Within PET-OMat-S (machine-learned potential), a (001)-oriented TiPtSi surface in Pnma, #62 (7.4 Å film) is found to have a surface energy of 2.08 J m⁻².
Within HSE03, Bi4Sb4S6Te5Se in Pm (remark: doubtful: it includes the strain energy of another functional's geometry) is found to have a Bi2Sb2S3Se3–Bi2Sb2S3Te3 mixing energy (Cm endmembers as reference) of 3.997 meV atom⁻¹.
a (010)-oriented Fe3Al2Si3 surface in P-1, #2 (11.8 Å film) was studied in CHGNet 0.3.0 (machine-learned potential), where its surface energy equals 0.99 J m⁻².
Within GGA-PBEsol, La2TaSbO8 in Cm, #8 (remark: doubtful: the cell and its end members may not have kept one structure) is found to have a LaTaO4–LaSbO4 mixing energy (Cmc21 endmembers as reference) of -0.068 meV atom⁻¹.
Within GGA-PBE, a (010)-oriented GaAl2Sb3 surface in Imm2, #44 (19.8 Å film) is found to have a mean nearest-neighbour distance of 2.688 Å, a slab thickness d between the centres of the outermost atoms of 18.17 Å and a minimum nearest-neighbour distance of 2.666 Å.
a (001)-oriented rutile TiO2 surface in P4_2/mnm, #136 (5.9 Å film) was studied in GGA-PBEsol, where its surface energy equals 1.12 J m⁻². Experimentally, TiO2 (rutile, P42/mnm) has a mean surface energy of 2.2 J/m² (surface enthalpy).
Within HSE06@PBE, Hf2ZrSSe5 in Cm, #8 is found to have a calculated bandgap of 1.32 eV.
A neutral S-on-Se antisite in a sheet of Ge2SSe (32-atom cell) was studied in GGA-PBE, where its geometric thickness (center to center of the outermost atoms) equals 2.551 Å, its average displacement of first-nearest-neighbor atoms away from the defect site equals -0.051 Å and its maximum host-atom displacement equals 0.104 Å.
a (100)-oriented BaFe2S4 surface in I4/m, #87 (10.9 Å film) was studied in r²SCAN (remark: doubtful), where its workfunction equals 4.55 eV.
Within GGA-PBE, V(Ag)[0] in AgCuAs2S2 in Pmn2_1, #31 (24-atom cell) (remark: doubtful) is found to have an electronic DOS in a window of about ±0.4 eV centered on the Fermi energy of 0.180 states/eV per atom.
Within GGA-PBEsol, Mo(Te)[0] in Mo2S2SeTe in P3m1, #156 (24-atom cell) is found to have a calculated energy of the lowest unoccupied state relative to the highest occupied state of 0.029 eV.
Within PET-OMAD-S (machine-learned potential), Al(Si) in Ge7Si in P3m1, #156 (1 in 4) is found to have a ΔE_sub of 0.15 eV.
a (100)-oriented Mg6SiSnGe surface in Imm2, #44 (4.6 Å film) was studied in HSE06, where its calculated bandgap equals 0.94 eV.
cubic BaF2 was studied in PET-MAD-S 1.6 (machine-learned potential), where its mean atomic volume equals 19.8 Å³/atom. As measured, it has a volume of 19.86 Å³/atom (diffraction).
A sheet of epsilon-InSe in P-6m2 (2 layers) was studied in LDA, where its E_vac − E_CBM equals 4.99 eV. Experimentally, InSe (layered, R3m) has an electron affinity of 4.45 eV (few layers).
V(Al)[0] (next to 8 Al and 4 Ti) in Ti2WMoAl12 in I4/mmm, #139 (32-atom cell) was studied in revTPSS, where its electronic DOS in a window of about ±0.4 eV centered on the Fermi energy equals 0.376 states/eV per atom.